Mg2C (Fm-3m) by r2SCAN meta-GGA → net spin moment 0.00 Bohr magnetons per atom
ScTi3 (P63/mmc) by r2SCAN meta-GGA (remark: the magnetic order is undecided) → net spin moment 0.01 Bohr magnetons per atom
Cu8KAs4 (I4/m, tetragonal) by r2SCAN meta-GGA → net spin moment 0.00 Bohr magnetons per atom
KPO3 (Pnma) by HSE06 hybrid DFT → net spin moment 0.00 Bohr magnetons per atom
In4GeS4 (Pa-3) by HSE06 hybrid DFT → net spin moment 0.00 Bohr magnetons per atom
CoFe2Ge (F-43m, cubic) by r2SCAN meta-GGA → net spin moment 1.47 Bohr magnetons per atom [lab value: saturation moment per atom 1.25 μB (polycrystal, 5 K, SQUID magnetometry at 5 T)]
Fe5Tc (P-3m1, trigonal) by r2SCAN meta-GGA → net spin moment 0.00 Bohr magnetons per atom
SnAlNb6 (Pm-3, cubic) by r2SCAN meta-GGA (remark: the magnetic order is undecided) → net spin moment 0.17 Bohr magnetons per atom
ZnK2Ge2O6 (C2221, orthorhombic) by r2SCAN meta-GGA → net spin moment 0.00 Bohr magnetons per atom
ZnBa2Ge2O7 (P-421m, tetragonal) by HSE06 hybrid DFT → net spin moment 0.00 Bohr magnetons per atom
Fe5CoGa2 (P-4m2) by r2SCAN meta-GGA → net spin moment 1.77 Bohr magnetons per atom
Th2AsON (P3m1, trigonal) by r2SCAN meta-GGA → net spin moment 0.00 Bohr magnetons per atom
Au2BeGeSe4 (I-4, tetragonal) by r2SCAN meta-GGA → net spin moment 0.00 Bohr magnetons per atom
hexagonal AlCe3 by r2SCAN meta-GGA (remark: the magnetic order is undecided) → net spin moment 0.00 Bohr magnetons per atom
MnTi3 (Immm, orthorhombic) by r2SCAN meta-GGA → net spin moment 0.00 Bohr magnetons per atom
florenskyite (FeTiP) by r2SCAN meta-GGA → net spin moment 0.00 Bohr magnetons per atom